trigonal B2InN3 (P3m1, #156) / DFT (PBEsol) (remark: doubtful) / linear thermal expansion coefficient parallel to the c axis at 300 K -0.269 ×10⁻⁶ K⁻¹
wurtzite CdSe / r2SCAN meta-GGA / atomic volume 29 Å³/atom; vs experiment: volume = 28.05 Å³/atom (diffraction)
rock-salt CZr (Fm-3m, #225) / DFT (PBE) (remark: without LO-TO splitting) / ω_max(Γ) 418 cm-1; vs experiment: zone-centre TO phonon = 13 THz (zone-centre optical mode, TO and LO not distinguished)
rock-salt CTi (Fm-3m, #225), uniaxially strained by -1% along [111] / r2SCAN meta-GGA / ρλ figure of merit for c-axis transport 21.74 10⁻¹⁶ Ω m² / strain energy per atom 1.387 meV per atom / longitudinal stress in uniaxial tension (+) or compression (−) -4.435 GPa
scheelite-type HfSiO4 (I41/a) / DFT (PBEsol) / elastic stiffness coefficient c33 369.1 GPa / elastic stiffness coefficient c44 101.6 GPa / polycrystalline Poisson's ratio ν (Hill average) 0.299 / longitudinal acoustic velocity (polycrystalline average) 7.297 km s⁻¹ / transverse acoustic velocity v_T in polycrystalline form 3.906 km s⁻¹ / Debye temperature (elastic) 611.3 K
NaCl-type SSc / r2SCAN meta-GGA / average DOS within approximately ±0.2 eV of the Fermi level 0.515 states/eV per atom / average Fermi velocity 7.505 10⁵ m/s / intraband plasma frequency ω_p (isotropic average) 6.681 eV / ρ × λ (directional average) 8.688 10⁻¹⁶ Ω m²
B2 ScAg (Pm-3m) / DFT (PBE) / average DOS within approximately ±0.2 eV of the Fermi level 0.845 states/eV per atom / average Fermi velocity 4.381 10⁵ m/s
rhombohedral KS2Y (R-3m, #166), in the KBiS2 lattice / DFT (PBEsol) / calculated electronic band gap 2.3 eV; vs experiment: KS2Y (R-3m): band gap = 4.01 eV (doped, band edge in photoluminescence excitation)
orthorhombic BrIn (Cmcm, #63) / DFT (PBEsol) / atomic volume 30 Å³/atom; vs experiment: volume = 32.67 Å³/atom (diffraction)
cubic ordered Al0.25Ga0.75N (P-43m, #215) / DFT (PBEsol) / density ρ 5.439 g cm⁻³ / average nearest-neighbor distance 1.915 Å / a-axis lattice constant 4.468 Å / Ga-site bond length averaged over the 4 nearest neighbours 1.948 Å
L10 NiCu (P4/mmm) / DFT (PBEsol) / ρλ figure of merit for c-axis transport 8.542 10⁻¹⁶ Ω m²
B1 MgO, at a pressure of 1.5 GPa / DFT (PBEsol) (remark: without LO-TO splitting) / ω_max(Γ) 395 cm-1; vs experiment: MgO (rocksalt, Fm-3m) at ambient pressure: highest zone-centre phonon = 396 cm⁻¹ (single crystal, 300 K, infrared spectroscopic ellipsometry)
orthorhombic GaHO2 (Pnnm, #58), in the HAlO2 lattice / HSE06 hybrid DFT / calculated electronic band gap 6.6 eV; vs experiment: GaHO2 (Pnma): band gap = 4.9 eV (nanostructure, UV-vis absorption)
tetragonal ordered Ga0.5Al0.5P (P-4m2, #115), biaxially strained by +1.2% in the (110) plane / DFT (PBEsol) / longitudinal acoustic velocity (polycrystalline average) 6.769 km s⁻¹ / transverse acoustic velocity v_T in polycrystalline form 3.899 km s⁻¹ / Debye temperature (elastic) 470.9 K
tetragonal As2BGa (P-4m2, #115), biaxially strained by +2.4% in the (001) plane / GW (G0W0@PBE) / calculated electronic band gap 1.2 eV
InSb-I, at a pressure of 6 GPa / DFT (PBEsol) (remark: without LO-TO splitting) / ω_max(Γ) 201 cm-1; vs experiment: InSb (zincblende, F-43m) at ambient pressure: highest zone-centre phonon = 179.6 cm⁻¹ (300 K, polarized micro-Raman)